Simulation summary

CoNi3H4 (space group Pm-3m) by LDA (VWN) -> magnetic moment 0.1 μB per atom
rhombohedral potassium lutetium tetrafluoride (space group No. 166) by DFT (PBE) (remark: doubtful) -> lowest ω$_{opt}$(Γ) (< 0 if imaginary) 86.22 1/cm
monoclinic ReTaS$_4$ (space group No. 6) by PBE+D3(BJ) -> formation energy per atom -1.0 eV atom⁻¹
TaSiC2 (space group R3m), neutral C vacancy (next to 3 Si and 1 Ta), 28-atom cell by DFT (PBEsol) -> electronic DOS in a window of about ±0.4 eV centered on the Fermi energy 0.358 states/eV per atom
alpha-quartz GeO2 (space group P3221), (0001) surface, 11.4 Å film by DFT (PBEsol) -> mean nearest-neighbour distance 1.744 Å, slab thickness between the outermost nuclei 8.774 Å, minimum interatomic distance 1.737 Å
proustite silver orthothioarsenite, neutral sulfur vacancy defect (VS), 28-atom supercell, referenced to the pure elements by DFT (PBEsol) -> E$_{form}$ 1.4 eV
zinc-blende AlP (space group F-43m), (110) surface, 13.6 Å film by DFT (r2SCAN) -> electron affinity 4.6 eV
monoclinic ordered Hf$_{0.5}$Zr$_{0.5}$O$_2$ (space group No. 7), neutral hafnium vacancy defect (VHf), 24-atom supercell, referenced to the pure elements by SevenNet-l3i5 (machine-learned potential) -> E$_{form}$ 15.9 eV
orthorhombic Ti$_2$N$_2$O (110) (space group No. 36), t$_{film}$ = 5.1 Å by SevenNet-0 (machine-learned potential) -> surface energy 0.9 J/m2
GaAlP2 (space group P-4m2) by GFN1-xTB (tight binding) -> volume 22 Å³ per atom
MnIn2O4 (space group I41/amd) by DFT (PBE) -> largest atomic spin magnetic moment 3.991 Bohr magnetons
NaTl-type ZnLi (space group No. 227) by PET-MAD-S 1.6 (machine-learned potential) -> formation energy per atom -0.2 eV atom⁻¹
orthorhombic BAlN$_2$ (space group No. 31) by PBE0@PBE -> calculated E$_g$ (direct) 6.675 eV
Hf2TiVN4 (space group Cmmm), Zr substituting for Hf, 25% Zr by r2SCAN+rVV10 (remark: doubtful) -> electronic DOS in a window of about ±0.4 eV centered on the Fermi energy 0.312 states/eV per atom, spin polarization ratio near the Fermi energy -26.21 %, total spin moment m$_s$ of the cell 2.946 Bohr magnetons, largest atomic spin magnetic moment 2.066 Bohr magnetons
trigonal Sc$_2$Ge$_2$Se$_2$S$_3$ (space group No. 156) by DFT-LDA -> effective mass of electrons 0.34 m_0
Mg3ZnS4 (space group P-6m2), (11-20) surface, 8.4 Å film by DFT (PBEsol) -> electron affinity 3.5 eV
monoclinic WTaGe$_2$Si$_2$ (space group No. 12) by MACE-MPA-0 (machine-learned potential) -> volume 15 Å³ per atom
α-tin(II) oxide (space group No. 129), freestanding sheet, 4L by DFT (PBEsol) -> electron affinity 4.1 eV; vs measured: SnO (P4/nmm): electron affinity = 3.8 eV (printed film about 4 nm thick, UPS)
GeAsSe, gallium dopant on a germanium site (GaGe) (site 1 of 2) in a sheet, doped with 12.5% gallium by DFT (PBE) -> work function 5.5 eV
orthorhombic Ni$_2$Fe$_3$ (space group No. 71) by DFT (PBEsol) -> volume 11 Å³ per atom
tetragonal ordered In$_{0.5}$Al$_{0.5}$Sb (space group No. 115), neutral antimony on the aluminum site (SbAl), 32-atom supercell, referenced to the pure elements by DFT (PBEsol) -> E$_{form}$ 1.6 eV
tetragonal B$_2$PAs (space group No. 115), neutral interstitial phosphorus ($\mathrm{P_{i}}$), 32-atom supercell, referenced to the pure elements by DFT-LDA (remark: doubtful: it includes the strain energy of another functional's geometry) -> E$_{form}$ 5.6 eV
rhombohedral Al$_2$InBSb$_4$ (space group No. 160), beryllium dopant on a boron site (BeB), 1/4 substitution by DFT-LDA -> substitution energy -1.8 eV
TiRuO4 (space group Cmmm), (010) surface, 13.3 Å film by DFT (PBE) -> surface energy 0.5 J/m2
monoclinic Sn$_4$VS$_{10}$ (space group No. 12), freestanding sheet, layer count 1 by PBE+D3(BJ) (remark: doubtful: the cell's symmetry or starting geometry may have kept it from a lower structure) -> calculated band gap E$_g$ 0.0 eV
orthorhombic Sn$_3$PbO$_4$ (space group No. 38) by PBE+D3(BJ) -> unit-cell parameter a 3.924 Å, lattice parameter b 7.597 Å, cell parameter along the c axis 9.646 Å, mass density 7.245 g/cc, mean nearest-neighbour distance 2.218 Å, average interlayer spacing 4.823 Å
rhombohedral BiSbTe$_3$ (space group No. 160), freestanding sheet, 3L by PET-MAD-S 1.6+D3(BJ) (machine-learned potential) -> cleaving energy 0.3 J/m2
orthorhombic Ni$_2$CoSi$_6$ (space group No. 71) by DFT (r2SCAN) -> electronic DOS in a window of about ±0.2 eV centered on the Fermi energy 0.131 states/eV per atom
B1 lead monoselenide by DFT (PBE) -> longitudinal sound speed in the polycrystalline material 3.218 km/s, transverse acoustic velocity v$_T$ in polycrystalline form 1.833 km/s, Debye characteristic temperature from elastic data 194.9 K; vs measured: longitudinal speed of sound = 3200 m/s, or 3.2 km/s (300 K, ultrasonic pulse-echo), transverse speed of sound = 1750 m/s, or 1.75 km/s (300 K, ultrasonic pulse-echo), Debye temperature = 138 K (cubic, single crystal)
half-Heusler PtTiGe by DFT (PBE) -> unit-cell parameter a 5.987 Å; vs measured: a = 5.935 Å (powder, diffraction)
tetragonal ordered Rb$_{0.5}$K$_{0.5}$TcO$_4$ (space group No. 82) by DFT (PBEsol) -> formation energy per atom -1.8 eV atom⁻¹
Hf4AlNbC6 (space group C2) by MACE-MPA-0 (machine-learned potential) -> transverse acoustic velocity v$_T$ in polycrystalline form 3.896 km/s, Debye characteristic temperature from elastic data 561.0 K